Simulation summary

layered hexagonal (held flat) AlN with Gd on 33.3% of the cation sites, clamped to the wurtzite phase's (0001) plane at -2% biaxial strain, one quasi-random Al32Gd16N48 cell | r2SCAN+rVV10 (remark: not checked against measurements) | a lattice parameter 3.283 Å | unit-cell parameter c 5.402 Å
LaTe<sub>3</sub> (space group Cmcm), a < c < b | DFT (r2SCAN) (remark: without dispersion, so weakly bound layers or chains may lie too far apart) | unit-cell parameter a 4.428 Å | b-axis lattice constant 27.227 Å | c-axis length 4.428 Å; vs observed: a = 4.405, c = 4.42 Å (on the paper's own axes)
AlN (wurtzite), B content 16.7% of cation sites, 0 GPa, Al<sub>40</sub>B<sub>8</sub>N<sub>48</sub> quasirandom supercell, single configuration | DFT (r2SCAN) (remark: not checked against measurements) | a lattice parameter 3.022 Å | unit-cell parameter c 4.849 Å
face-centered cubic random alloy of composition Ag<sub>0.75</sub>Au<sub>0.25</sub> | DFT (r2SCAN) | a<sub>0</sub> 4.108 Å | mean first-neighbor Ag-Ag distance 2.904 Å | ⟨r_Ag-Au⟩, mean bond length 2.904 Å | mean first-neighbor Au-Au distance 2.916 Å